Simulation summary

Ag2 Cu1 (P3m1), Cd_Ag (site 3 of 6), 1 in 24 / r2SCAN / a 2.829 Å / lattice parameter c 20.20 Å / average distance from the dopant site to its 12 nearest neighbors 2.889 Å / volumetric strain based on volume per atom 0.470 %
Al8 Ir15 Ru1 Ti8 (I-4m2) / r2SCAN / a 8.260 Å / lattice parameter c 13.33 Å
ordered Hg0.5Zn0.5Se (I-42d), In_Zn, 1 in 8 / r2SCAN / a 6.002 Å / lattice parameter c 11.79 Å / average distance from the dopant site to its 4 nearest neighbors 2.621 Å / volumetric strain based on volume per atom 2.751 %
C3 Ge2 Si3 (Pm), Al_C (site 1 of 3), 1 in 12 / r2SCAN / a 4.877 Å / cell length b 3.266 Å / lattice parameter c 6.898 Å / d_avg (doped site to nearest atom) 1.943 Å / volumetric strain based on volume per atom 5.449 %
As1 Ga2 In1 N2 (P3m1) / r2SCAN / a 3.570 Å / lattice parameter c 17.69 Å
wurtzite boron phosphide, Sb_P, 1 in 36 / r2SCAN / a 3.205 Å / lattice parameter c 5.318 Å / average distance from the dopant site to its 4 nearest neighbors 2.160 Å / volumetric strain based on volume per atom 1.320 %
C1 Hf2 Si1 (P6_3/mmc) / r2SCAN / a 3.270 Å / lattice parameter c 13.35 Å / ρ 10.67 g/cm3 / mean nearest-neighbour distance 2.406 Å / shortest interatomic distance 2.275 Å
Sr5Bi3 (P63/mcm), Pb substituting for Bi, 1 in 12 / r2SCAN / a 9.755 Å / lattice parameter c 7.552 Å / average distance from the dopant site to its 11 nearest neighbors 3.716 Å / volumetric strain based on volume per atom 0.278 %
Hg1 O6 Pd1 Rh2 (Cmmm), As_O (2-fold site), 1 in 18 / r2SCAN / a 7.417 Å / cell length b 10.50 Å / lattice parameter c 3.084 Å / average distance from the dopant site to its 2 nearest neighbors 2.244 Å / volumetric strain based on volume per atom 4.208 %
RuAl2 (I4/mmm), Hf substituting for Ru, 1 in 9 / r2SCAN / a 3.162 Å / lattice parameter c 8.526 Å / average distance from the dopant site to its 14 nearest neighbors 2.863 Å / volumetric strain based on volume per atom 3.550 %
Al1 As1 In1 Sb1 (P3m1) / r2SCAN / a 4.333 Å / lattice parameter c 7.114 Å / ρ 4.859 g/cm3 / mean nearest-neighbour distance 2.564 Å / mean separation ⟨d⟩ between aluminum and its 4 closest neighbors 2.614 Å
Pd1 S6 Ta2 (C2/m) / r2SCAN+D3(BJ) / a 11.84 Å / cell length b 3.275 Å / lattice parameter c 9.966 Å [measured: a = 11.787, b = 3.272, c = 9.971 Å (diffraction, on the paper's own axes)]
P2 Sr1 Zn2 (I4/mmm), Ag_Zn, 1 in 10 / r2SCAN / a 3.970 Å / lattice parameter c 12.72 Å / average distance from the dopant site to its 8 nearest neighbors 2.684 Å / volumetric strain based on volume per atom 0.214 %
CdSn5Te6 (C2/m) / r2SCAN / a 7.735 Å / cell length b 13.41 Å / lattice parameter c 7.743 Å
Cd1 Hg2 S2 Se1 (Cmc2_1), As_Se, 1 in 6 / r2SCAN / a 12.71 Å / cell length b 7.317 Å / lattice parameter c 6.939 Å / average distance from the dopant site to its 4 nearest neighbors 2.570 Å / volumetric strain based on volume per atom -0.201 %
C1 N2 Nb1 Zr2 (I4/mmm) / r2SCAN / a 3.209 Å / lattice parameter c 13.81 Å
Zr5C3N2 (C2/m), Mo substituting for Zr (site 3 of 3), 1 in 15 / r2SCAN / a 5.690 Å / cell length b 3.285 Å / lattice parameter c 13.53 Å / average distance from the dopant site to its 6 nearest neighbors 2.301 Å / volumetric strain based on volume per atom -1.292 %
RaB2SnO6 (R-3), Pb substituting for Sn, 1 in 7 / HSE06 / a 5.077 Å / lattice parameter c 18.12 Å / average distance from the dopant site to its 6 nearest neighbors 2.140 Å / volumetric strain based on volume per atom 0.818 %
IrO2 (iridium oxide) (Pa-3), F_O, 12.5% F / r2SCAN / a 4.935 Å / average distance from the dopant site to its 3 nearest neighbors 2.101 Å / volumetric strain based on volume per atom 2.017 %
Bi2Sb2Se3Te3 (C2/m) / r2SCAN+D3(BJ) / a 7.297 Å / cell length b 4.214 Å / lattice parameter c 20.21 Å
Ca1 Ge1 O5 Zr1 (P-1), Ta_Zr (site 2 of 2), 1 in 4 / r2SCAN / a 5.551 Å / cell length b 5.838 Å / lattice parameter c 7.441 Å / average distance from the dopant site to its 6 nearest neighbors 2.015 Å / volumetric strain based on volume per atom -0.632 %
Nb3 Se4 (P6_3/m), Rh_Nb, 16.7% Rh / r2SCAN / a 10.12 Å / lattice parameter c 3.490 Å / average distance from the dopant site to its 8 nearest neighbors 2.693 Å / volumetric strain based on volume per atom -0.850 %
ordered GaTe0.25Se0.75 (P2_1/m), I_Te, 1 in 4 / r2SCAN+D3(BJ) / a 6.665 Å / cell length b 3.843 Å / lattice parameter c 16.36 Å / average distance from the dopant site to its 3 nearest neighbors 2.793 Å / volumetric strain based on volume per atom 0.013 %
NaLuO2 (I41/amd) / HSE06 / a 4.539 Å / lattice parameter c 10.11 Å / ρ 7.329 g/cm3 / mean nearest-neighbour distance 2.252 Å / mean separation ⟨d⟩ between oxygen and its 5 closest neighbors 2.278 Å